First-principles data

We ran DFT-r2SCAN on GaNaH4 (No. 121) and found that its atomic volume is 12.7 Å3/atom. Measurements on GaNaH4 (Cmcm) find a volume of 13.32 Å³/atom (diffraction). We ran DFT-PBE on Sc5CuAs3 (P63/mcm) and found that its atomic volume is 18.5 Å3/atom. We ran PBEsol+DMFT at 600 K, paramagnetic on MnPbSrO4 (No. 12) (double counting: following, kelvin: 600) and found that its calculated energy gap of the paramagnetic state from dynamical mean-field theory is 1.1 eV, its maximum single-axis long-lived local moment of the paramagnetic phase from DMFT is 2.9 μ_B and its largest instantaneous local magnetic moment along one axis from DMFT is 3.12 μ_B. When AgYTe2 (No. 156) is calculated with r2SCAN+rVV10, the total magnetic moment per atom is 0.00 μB/atom.